ZrHfNiSi3 in Amm2, on the lattice of ZrTiNiSi3 by HSE06 => computed VBM–CBM gap 0.00 eV
Cs<sub>3</sub>AuI<sub>2</sub> in I4/mmm, #139 by PBEsol => elastic stiffness constant C<sub>13</sub> 2.22 GPa, elastic stiffness constant C<sub>33</sub> 24.61 GPa, elastic stiffness constant C<sub>44</sub> 2.14 GPa, Poisson's ratio ν<sub>H</sub> in the Hill approximation 0.302, longitudinal sound velocity v<sub>l</sub> (polycrystalline) 1.877 km/s, shear sound speed (polycrystalline) 0.999 km/s
HgBe<sub>5</sub>S<sub>3</sub>Se<sub>3</sub> in P3m1, #156 by PET-OMat-S+D3(BJ) (machine-learned potential) (remark: without LO-TO splitting) => highest optical phonon frequency at Γ 638 cm^-1
ZrAuCl6 in P-1, -3% biaxial strain in the (010) plane by HSE06+D3(BJ) => computed VBM–CBM gap 0.00 eV
TiV<sub>2</sub>Ru in Immm, #71 by r2SCAN => computed VBM–CBM gap 0.00 eV
NaAgLiSb in P63mc, -0.5% biaxial strain in the (0001) plane by PBEsol (remark: without LO-TO splitting) => highest optical phonon frequency at Γ 341 cm^-1
monoclinic zirconia, at 5 GPa by PBEsol => computed VBM–CBM gap 3.79 eV; vs observed: ZrO2 (P21/c) at ambient pressure: band gap 5.5 eV
Ti<sub>2</sub>WB<sub>2</sub> in P4/mbm, #127 by PET-MAD-S 1.6 (machine-learned potential) => ΔH<sub>f</sub> -0.74 eV/atom
Zr<sub>2</sub>Ta<sub>2</sub>CN in P2/m, #10 by SG4 => V/N 14.7 Å^3/atom
Ti<sub>3</sub>Pb in P6<sub>3</sub>/mmc, #194 by HSE12s => average DOS within approximately ±0.2 eV of the Fermi level 0.881 states/eV per atom
Co<sub>3</sub>PtN in Pm-3m, #221, +2% (001) biaxial strain, out-of-plane dimension fixed by PBEsol (remark: without LO-TO splitting) => highest optical phonon frequency at Γ 587 cm^-1
Ta<sub>4</sub>Co<sub>3</sub> in P6/mmm, #191 by MS-PBEl => V/N 14.2 Å^3/atom